1. Ta2Ir5Mn [Amm2]: vdW-DF-cx (remark: doubtful: it includes the strain energy of another functional's geometry) energy of formation -0.6 eV per atom
2. BaLaBiZrO6 [R3]: HSE06 hybrid DFT onset of strong absorption (10 per μm) 5.065 eV, reflectance at 589 nm 11.88 %, refractive index at 589 nm 2.052, extinction coefficient at 589 nm 0.000, refractive index at 193 nm 2.679, extinction coefficient at 193 nm 0.604
3. Hf3IrAu2Al3 [P-62m, no. 189]: MS0 energy of formation -0.9 eV per atom
4. Hf8NiCu3 [P4/mmm, no. 123]: PET-OMat-S (machine-learned potential) bulk modulus 120 GPa
5. Al5InP2As4 [P3m1, no. 156]: DFT-LDA computed smallest direct gap 1.067 eV
6. MgZn5Se2Te4 [P3m1, no. 156], uniaxial [1-100] strain of +1.5%: PET-OMat-S (machine-learned potential) energy relative to the unstrained cell 1.107 meV/atom, uniaxial stress, positive in tension 0.824 GPa
7. RbPbBi [P63mc]: DFT (PBEsol) volume 41 Å³ per atom
8. Cd5Hg2Se7 [R3m, no. 160]: HSE06 hybrid DFT lattice constant a 4.353 Å, lattice constant c 74.60 Å, density 6.168 g/cm³, mean distance to the nearest neighbour 2.664 Å
9. Cs3SO4Br [P-43m, no. 215]: r2SCAN+rVV10 energy of formation -1.9 eV per atom
10. Li2RhGa [F-43m], -2.4% biaxial strain in the (001) plane: DFT (PBEsol) lowest optical phonon at the zone centre (negative if imaginary) 182.6 cm⁻¹
11. Cu2CdGeTe4 [I-4], -4.5% biaxial strain in the (001) plane, other dimensions held: HSEsol computed smallest direct gap 0.621 eV
12. MgBeSe2 [I-42d, no. 122]: BEEF-vdW hole mass (harmonic mean over directions) 0.577 m_e
13. Pb2Hg2STe3 [P3m1, no. 156]: HSE06 hybrid DFT mean electron mass 0.18 electron masses
14. IrPtNi2Al4 [I4mm, no. 107]: AM05 density of states within about 0.2 eV of the Fermi level 0.451 states/eV per atom
15. BaBi2O6 [P-31m, no. 162]: DFT-LDA (remark: doubtful: it includes the strain energy of another functional's geometry) energy of formation -1.7 eV per atom
16. TaRuCoGa [F-43m, no. 216], +2% (111) biaxial strain, out-of-plane dimension fixed: DFT-LDA density of states within about 0.2 eV of the Fermi level 0.671 states/eV per atom, mean Fermi velocity 2.542 10⁵ m/s, spin polarisation near the Fermi level 28.90 %, largest spin moment on one atom 0.663 μB, magnetocrystalline anisotropy (positive for an easy axis) 0.006 meV/atom, magnetocrystalline anisotropy per volume (positive for an easy axis) 0.074 MJ/m³
17. BaAg2MnTe4 [I222]: DFT (PBEsol) net moment 0.4 μB per atom
18. Na3VTe4 [R3m, no. 160], pressure: 3 GPa: DFT (PBEsol) change in volume -10.52 %
19. Cd3MnS3Se [P4/mmm, no. 123]: LDA+SOC (remark: not the ground state) density of states within about 0.2 eV of the Fermi level 0.113 states/eV per atom, largest spin moment on one atom 4.286 μB, largest orbital moment on one atom, in size 0.004 μB
20. Li6Sr4TaNbN8 [C2, no. 5]: rev-vdW-DF2 computed smallest direct gap 2.815 eV
21. HfSn4S8Se2 [C2/m, no. 12]: r2SCAN+D3(BJ) mean distance from the Hf site to its 6 nearest neighbours 2.597 Å
22. Sn2GeS3 [C2/c]: DFT (PBEsol) energy of formation -0.4 eV per atom
23. In3Al3P2As4 [P3m1]: PBEsol+D3(BJ) (remark: doubtful: it includes the strain energy of another functional's geometry) energy of formation -0.2 eV per atom
24. HfNbPtS6 [P3m1, no. 156], uniaxial [11-20] strain of +2%: r2SCAN meta-GGA density of states within about 0.2 eV of the Fermi level 0.267 states/eV per atom
25. SiC (silicon carbide) [P3m1, no. 156]: GFN1-xTB (tight binding) volume 11 Å³ per atom [measured: SiC (R3m): volume = 10.33 Å³/atom (diffraction)]
26. HfTiAg [I4mm, no. 107]: vdW-DF density of states within about 0.2 eV of the Fermi level 0.558 states/eV per atom, mean Fermi velocity 3.775 10⁵ m/s
27. Sb4S3 [R-3m, no. 166], ε_biax = -1% in the (0001) plane: r2SCAN+rVV10 lattice constant a 3.985 Å, lattice constant c 40.40 Å, density 5.228 g/cm³, mean distance to the nearest neighbour 2.760 Å, shortest distance from S to its first shell of neighbours 2.690 Å, longest distance from S to its first shell of neighbours 2.890 Å
28. CaPdGaGe [R3m]: DFT (PBEsol) density of states within about 0.2 eV of the Fermi level 0.434 states/eV per atom, mean Fermi velocity 6.026 10⁵ m/s
29. Rb2AgRhCl6 [Fm-3m, no. 225]: PET-OMAD-S (machine-learned potential) energy of formation -1.2 eV per atom
30. TiHfTaSe6 [P3m1, no. 156]: DFT-LDA density of states within about 0.2 eV of the Fermi level 0.397 states/eV per atom
31. MgSe2 [C2/c]: r2SCAN-L (remark: doubtful) energy of formation -0.8 eV per atom
32. ordered Ta8Al0.5Ga0.5 [C2/m, no. 12], pressure: 5 GPa: MACE-MPA-0 (machine-learned potential) volume 17 Å³ per atom